First-principles data

When the (100) surface of TaMoO4 (space group Cmmm) (10.4 Å film) is calculated with HSE06, the theoretical band gap Eg is 0.0 eV.
When a thin (110)-oriented layer of K2NiO2 (about 11 Å thick) is calculated with HSE06, the theoretical band gap Eg is 3.7 eV.
When the (110) surface of Sc3MnNi2 (space group P4/mmm) (6.6 Å film) is calculated with HSE06, the theoretical band gap Eg is 0.0 eV.
When Ta5Ru7 (space group P-3m1) is calculated with r2SCAN, the theoretical band gap Eg is 0.0 eV.
We ran DD-PBE0 on ferroelectric cesium dihydrogen arsenate and found that its theoretical band gap Eg is 8.3 eV.
We ran HSE06 on a Pt3Pd2(110) slab (space group I4/mmm) (3.9 Å film) and found that its theoretical band gap Eg is 0.0 eV.
We ran HSE06 on a HfTiTa2Ge2(100) slab (space group I4mm) (3.8 Å film) and found that its theoretical band gap Eg is 0.0 eV.
We ran HSE06 on a NbAu2(001) slab (space group I4/mmm) (18.1 Å film) and found that its theoretical band gap Eg is 0.0 eV.
We ran HSE06 on a La2AlSi(010) slab (space group Amm2) (4.5 Å film) and found that its theoretical band gap Eg is 0.0 eV.
We ran HSE06+D3 on MgTe (space group R-3m) and found that its theoretical band gap Eg is 2.9 eV. Experimentally, MgTe (F-43m) has a band gap of 3.5 eV (quoted in the Experimental column of Table 1).
When a (110) film of Ag3Cu (about 8 Å thick ({100} on the underlying cubic axes)) is calculated with HSE06, the theoretical band gap Eg is 0.0 eV.
We ran HSE06 on a FrLuS2(11-20) slab (space group P63/mmc) (6.0 Å film) and found that its theoretical band gap Eg is 2.6 eV.
We ran HISS on Mg3Hg2Se5 (space group I-4m2) and found that its theoretical band gap Eg is 1.8 eV.
We ran HSE06 on an Au4Si(110) slab (space group I-42m) (15.9 Å film) and found that its theoretical band gap Eg is 0.0 eV.
We ran r2SCAN on LaCeIr2Ga6 (space group Amm2) and found that its theoretical band gap Eg is 0.0 eV.
We ran optB86b-vdW on a thin (110)-oriented layer of Y2PtIn (about 10 Å thick (on the ordered crystal's own axes), with Cd for the outermost In) and found that its theoretical band gap Eg is 0.0 eV.
When a PtAg2(100) slab (space group P2/m) (20.8 Å film) is calculated with HISS, the theoretical band gap Eg is 0.0 eV.
When a WMoGe4(010) slab (space group Cmmm) (4.1 Å film) is calculated with r2SCAN, the theoretical band gap Eg is 0.0 eV.
We ran PBEsol on Al4NP2As (space group Pmm2) and found that its theoretical band gap Eg is 0.0 eV.
We ran mBJ on ZnAl2SiN4 (space group I-42m) and found that its theoretical band gap Eg is 4.5 eV.
When a (101) film of Ti4PtZn (about 9 Å thick) is calculated with HSE03, the theoretical band gap Eg is 0.0 eV.
We ran r2SCAN on a (100) film of Rb2NiSb2 (about 7 Å thick (on the ordered crystal's own axes), with P for the outermost Sb) and found that its theoretical band gap Eg is 1.0 eV.
When a Cd3O2Cl2(001) slab (space group P21/c) (6.0 Å film) is calculated with HSE06, the theoretical band gap Eg is 3.1 eV.
When Pd5Pt7Al4 (space group Amm2) is calculated with HSE06, the theoretical band gap Eg is 0.0 eV.
When a (100) film of SrMgAg5 (about 7 Å thick, with Cu for the outermost Ag) is calculated with BLYP, the theoretical band gap Eg is 0.0 eV.
We ran HSE06 on a thallium triiodide(010) slab (space group Pnma) (9.3 Å film) and found that its theoretical band gap Eg is 2.4 eV.
When the (001) surface of GaAlCl4 (space group P21/c) (9.4 Å film) is calculated with vdW-DF3-opt2, the theoretical band gap Eg is 4.4 eV.
We ran HSE06 on ullmannite-type IrBiTe and found that its theoretical band gap Eg is 1.0 eV.
We ran PBEsol on Pd8Sn (space group I4/mmm) and found that its theoretical band gap Eg is 0.0 eV.
When a CoPdNi(100) slab (space group C2/m) (21.3 Å film) is calculated with HSE06, the theoretical band gap Eg is 0.0 eV.
When a calcium nitride chloride(11-20) slab (space group P63/mmc) (3.6 Å film) is calculated with HSE06, the theoretical band gap Eg is 1.9 eV.
When digallium pentatelluride (space group Cmc21) is calculated with HSE06+D3, the theoretical band gap Eg is 1.3 eV. As measured, Ga2Te5 (I4/m) has a smallest direct gap of 1.36 eV (film, optical absorption corrected for scattering).